Computed values

HSE06+BSE predicts that RbBrF2 (P63/mmc) (-2% biaxial strain in the (0001) plane) has an exciton binding energy (lowest direct state) of 3.582 eV and an E_opt (first bright exciton) of 3.323 eV. HSE06+BSE predicts that Ge₃PO₄F₃ (P1) has an exciton binding energy (lowest direct state) of 1.175 eV, an E_opt (first bright exciton) of 4.523 eV and a n at 589 nm including e–h interaction of 1.952. HSE06+BSE gives wurtzite beryllium sulphide (at 1.5 GPa) an exciton binding energy (lowest direct state) of 0.432 eV and a n at 589 nm including e–h interaction of 2.491. HSE06+BSE gives Na3H2At (I4/mmm) (+2% biaxial strain in the (001) plane) an exciton binding energy (lowest direct state) of 0.634 eV, an E_opt (first bright exciton) of 3.738 eV and a n at 589 nm including e–h interaction of 2.255. HSE06+BSE gives AsNO (P3₂) (constrained to the PNO lattice) an exciton binding energy (lowest direct state) of 0.443 eV, an E_opt (first bright exciton) of 4.238 eV and a n at 589 nm including e–h interaction of 2.159. HSE06+BSE predicts that Li₂SiF₆ (lithium fluorosilicate) (P3̄1m) (constrained to the Li₂TiF₆ lattice) has an exciton binding energy (lowest direct state) of 2.463 eV, an E_opt (first bright exciton) of 8.506 eV and a n at 589 nm including e–h interaction of 1.455. HSE06+BSE gives yavapaiite-type BaGeP2O8 (C2/m) an exciton binding energy (lowest direct state) of 1.232 eV and a n at 589 nm including e–h interaction of 1.759. HSE06+BSE predicts that SeP₂O₆F₂ (P3̄) has an exciton binding energy (lowest direct state) of 1.098 eV, an E_opt (first bright exciton) of 4.185 eV and a n at 589 nm including e–h interaction of 1.933. HSE06+BSE gives Ti₂In₂O₇ (C2/m) (ε_biax = -3% in the (001) plane) an exciton binding energy (lowest direct state) of 0.684 eV, an E_opt (first bright exciton) of 4.226 eV and a n at 589 nm including e–h interaction of 2.155. G0W0+BSE gives ZrHfSr₂O₆ (I4/m) an exciton binding energy (lowest direct state) of 0.570 eV and a n at 589 nm including e–h interaction of 2.135. HSE06+BSE predicts that K3Zn2F7 (I4/mmm) (+0.8% biaxial strain in the (100) plane) has an exciton binding energy (lowest direct state) of 1.483 eV, an E_opt (first bright exciton) of 6.605 eV and a n at 589 nm including e–h interaction of 1.509. HSE06+BSE predicts that TiBaAs₂O₈ (C2/m) has an exciton binding energy (lowest direct state) of 1.028 eV and a n at 589 nm including e–h interaction of 2.009. HSE06+BSE gives Li2CaO2 (P-3m1) an exciton binding energy (lowest direct state) of 0.716 eV, an E_opt (first bright exciton) of 5.937 eV and a n at 589 nm including e–h interaction of 1.913. HSE06+BSE predicts that MgGeO₃ (magnesium metagermanate) (P2₁/m) (ε_biax = +3.6% in the (001) plane) has an exciton binding energy (lowest direct state) of 0.851 eV, an E_opt (first bright exciton) of 4.141 eV and a n at 589 nm including e–h interaction of 1.771. Experiment gives unstrained MgGeO3 (phase not stated) a refractive index of 1.759 (at 589 nm, greatest principal value). HSE06+BSE predicts that TaNO (C2/m) has an exciton binding energy (lowest direct state) of 0.304 eV, an E_opt (first bright exciton) of 3.339 eV and a n at 589 nm including e–h interaction of 2.761. HSE06+BSE gives rock-salt CaO (Fm-3m) an exciton binding energy (lowest direct state) of 0.479 eV, an E_opt (first bright exciton) of 5.208 eV and a n at 589 nm including e–h interaction of 2.018. In experiments on CaO (Fm-3m), the refractive index is 1.83 (at 589.3 nm, 293 K). G0W0+BSE gives SO₂ (sulphur dioxide) (Aea2) an exciton binding energy (lowest direct state) of 3.637 eV, an E_opt (first bright exciton) of 4.000 eV and a n at 589 nm including e–h interaction of 1.563. Experimentally, SO2 (Aea2) has a refractive index of 1.48 (film, at 670 nm, 85 K, two-angle laser interferometry). HSE06+BSE gives KAsF₆ (potassium hexafluoroarsenate) (R3̄) (-3% uniaxial deformation along [0001]) an exciton binding energy (lowest direct state) of 3.594 eV, an E_opt (first bright exciton) of 5.803 eV and a n at 589 nm including e–h interaction of 1.483. HSE06+BSE gives CrBr₂Cl (P1) an exciton binding energy (lowest direct state) of 2.042 eV and an E_opt (first bright exciton) of 2.454 eV. HSE06+BSE gives Sc₂H₂FBr₃ (P3m1) an exciton binding energy (lowest direct state) of 0.700 eV, an E_opt (first bright exciton) of 3.387 eV and a n at 589 nm including e–h interaction of 2.411. HSE06+BSE gives TaAlPbSrO₆ (F4̄3m) an exciton binding energy (lowest direct state) of 0.628 eV and a n at 589 nm including e–h interaction of 2.445. HSE06+BSE predicts that LiO (P42/mnm) (-2% biaxial strain in the (001) plane) has an exciton binding energy (lowest direct state) of 3.852 eV and an E_opt (first bright exciton) of 4.941 eV. HSE06+BSE gives HgLaO₆I (P312) (remark: doubtful) an exciton binding energy (lowest direct state) of 0.730 eV and a n at 589 nm including e–h interaction of 2.053. HSE06+BSE gives TaRb₂FrO₄ (I4̄2m) (ε_biax = -1% in the (001) plane) an exciton binding energy (lowest direct state) of 0.738 eV and a n at 589 nm including e–h interaction of 1.786. HSE06+BSE predicts that SrClI (P3m1) has an exciton binding energy (lowest direct state) of 0.736 eV, an E_opt (first bright exciton) of 4.498 eV and a n at 589 nm including e–h interaction of 1.957. HSE06+BSE predicts that ThHfBr₈ (I4̄m2) (remark: doubtful) has an exciton binding energy (lowest direct state) of 0.659 eV and a n at 589 nm including e–h interaction of 2.361. HSE06+BSE gives MgCN₂ (magnesium cyanamide) (P6₃/mmc) (at 4.5 GPa) an exciton binding energy (lowest direct state) of 1.179 eV and a n at 589 nm including e–h interaction of 1.899. HSE06+BSE predicts that α-cristobalite SiO2 (P41212) (+3% uniaxial strain along [001]) has an exciton binding energy (lowest direct state) of 1.294 eV and a n at 589 nm including e–h interaction of 1.513. In experiments on unstrained SiO2 (α-cristobalite, P41212), the refractive index is 1.48 (at 589 nm, single value listed). In experiments on unstrained SiO2 (α-quartz, P3121), the exciton binding energy is 0.6 eV (single crystal, approximate, absorption edge minus first exciton peak). HSE06+BSE gives Bi₂CaSrF₁₀ (C2) an exciton binding energy (lowest direct state) of 1.135 eV, an E_opt (first bright exciton) of 4.915 eV and a n at 589 nm including e–h interaction of 1.832. HSE06+BSE gives chernovite-(Y) (yttrium arsenate) an exciton binding energy (lowest direct state) of 0.828 eV and a n at 589 nm including e–h interaction of 1.914. HSE06+BSE gives AlB₂N₃ (P6₃mc) an exciton binding energy (lowest direct state) of 0.390 eV, an E_opt (first bright exciton) of 6.249 eV and a n at 589 nm including e–h interaction of 2.182. HSE06+BSE predicts that BiBa₂KO₅ (Immm) has an exciton binding energy (lowest direct state) of 0.948 eV.